Calculations on a TlFeOF2(100) slab in #123 with r²SCAN+U yield a VBM depth below vacuum of 5.81 eV.
Calculations on Ba7SrCaSi12O15(CN2)6N8 in P1 with PBE0 yield a formation energy per atom of -1.78 eV per atom.
Calculations on rock-salt titanium carbide with r²SCAN, with independent particles yield an optical constant k of the film at 365 nm of 2.48 and an index of refraction of the film at 365 nm of 2.83.
Calculations on MnTiO4 in Cmmm (temperature: 300) with Boltzmann equation in r²SCAN+U yield a mean phonon Γ/ω at 300 K (r2SCAN+U BTE) of 1.75 % and a κ_C/(κ_P + κ_C) at T = 300 K (r2SCAN+U phonon BTE) of 1.56 %.
With r2SCAN, we obtain for Sc3HfN4 (scandium hafnium nitride) in #221 a cell volume per atom of 11.4 Å^3/atom.
Calculations on Mo10Si5P in #97 with phonons alone in r²SCAN, at 300 K yield a r2SCAN electron mean free path at 300 K, including any spin-orbit correction of 2.5 nm and an intrinsic (phonon-limited) resistivity ρ at 300 K of 64.35 μΩ cm.
Calculations on Sr3SnS4 (strontium tin sulfide) in #166 with r2SCAN yield a magnetic moment of 0.00 μB/atom.
With r²SCAN+rVV10, we obtain for CsInTe2 (cesium indium telluride) in #140 a cell volume per atom of 39.0 Å^3/atom. In the lab, CsInTe2 (C2/c) shows a volume of 42.56 Å³/atom (293 K, diffraction).